C4H9CaCl2N3O11 (P-1): calculated and measured properties

Volume: calculated: r²SCAN+rVV10 10.17 Å³/atom | measured: 10.92 Å³/atom (296 K, diffraction)